Calculated properties

HfZr2N3 (space group C2/c) was studied in SevenNet-l3i5 (machine-learned potential), where its atomic volume equals 12 Å3/atom.

In2N3Y (space group Immm, no. 71) was studied in WC, where its CBM effective mass equals 0.09 m₀.

GeHf10V3 (space group P6_3/mmc, no. 194) was studied in PBE, where its ΔEf equals 0.0 eV/atom.

Within PBE+U, Fe7Gd6Pt16 (space group Fm-3m, no. 225) is found to have a maximum spin magnetic moment on a single atom of 6.970 μ_B.

Within GFN1-xTB (tight binding), ordered InP0.125As0.875 (space group I-42m, no. 121) is found to have an atomic volume of 28 Å3/atom.

Within PET-OMat-S (machine-learned potential), AlGaNP (space group P3m1, no. 156) (uniaxially strained by +3% along [0001]) (remark: without LO-TO splitting) is found to have a maximum zone-center phonon frequency (no LO-TO splitting) of 493 cm-1.

Within PBE, BiO6Sr2Ta (space group Pmm2, no. 25) (keeping the Ca2BiTaO6 lattice) (remark: doubtful) is found to have a hole effective mass (harmonic mean over directions) of 1.054 m₀.

elemental selenium (space group P3_121, no. 152) was studied in PBE+D3(BJ), where its atomic volume equals 24 Å3/atom. In the lab, it shows a volume of 27.10 Å³/atom (diffraction).

Ag6InSn (space group P4/mmm, no. 123) ((100) biaxial strain, ε = +2%) was studied in PBE, where its atomic volume equals 19 Å3/atom.

ordered TiSe0.5S0.5 (space group Imm2, no. 44) (+1.5% biaxial strain parallel to (100), zero out-of-plane strain) was studied in PET-OMAD-S (machine-learned potential), where its elastic strain energy equals 7.081 meV per atom and its half-trace of the in-plane stress tensor (compression negative) equals 4.775 GPa.

HfO7Sr3Zr (space group I4mm, no. 107) was studied in SevenNet-l3i5 (machine-learned potential), where its minimum optical phonon frequency ω_min at the Γ point (imaginary modes negative) equals -36.68 cm-1.

ordered W0.5Mo0.5Te2 (space group P-3m1, no. 164) (uniaxially strained by -1% along [0001]) was studied in LDA, where its theoretical VBM–CBM gap equals 0.7 eV.

CO6Si2 (space group C222, no. 21) was studied in PBEsol, where its theoretical VBM–CBM gap equals 5.9 eV.

silver orthovanadate (space group C2/c, no. 15) (-2.25% biaxial strain parallel to (001), zero out-of-plane strain) was studied in r2SCAN, where its theoretical VBM–CBM gap equals 1.1 eV.

cubic caesium lead bromide (uniaxially strained by -1.5% along [110]) was studied in PBE+D3(BJ), where its elastic strain energy equals 0.489 meV per atom and its uniaxial tensile stress (negative in compression) equals -0.248 GPa.

Li6NiB4O10 (space group P-1) was studied in r2SCAN, where its magnetization M equals 0.1 μB/atom.

CuLiNa6S4 (space group C2/m, no. 12) was studied in PET-MAD-S 1.6 (machine-learned potential), where its minimum optical phonon frequency ω_min at the Γ point (imaginary modes negative) equals 30.35 cm-1.

Within rev-vdW-DF2, CdO2Sn (space group P4/nmm, no. 129) is found to have a D(E) averaged from about 0.2 eV below to about 0.2 eV above EF of 0.187 states/eV per atom.

Within PBEsol, InNi4 (space group P-6m2, no. 187) is found to have a magnetization M of 0.4 μB/atom.

zirconium orthogermanate (space group Cmmm, no. 65) was studied in PBEsol, where its hole effective mass (harmonic mean over directions) equals 1.700 m₀.

Ti2CO2 (space group I-4m2) was studied in GW (G0W0 from PBE), where its theoretical VBM–CBM gap equals 1.8 eV.

Within PBE, BeMg3O4 (space group Cm, no. 8) (remark: doubtful) is found to have a hole effective mass (harmonic mean over directions) of 1.191 m₀.

Within rev-vdW-DF2, monoclinic indium(II) selenide (space group C2/m, no. 12) is found to have a minimum optical phonon frequency ω_min at the Γ point (imaginary modes negative) of 51.63 cm-1.

diantimony trisulfide (space group R-3m, no. 166) was studied in PBE+D3(BJ), where its single-crystal elastic constant C33 equals 40.79 GPa and its single-crystal elastic constant C44 equals 23.74 GPa.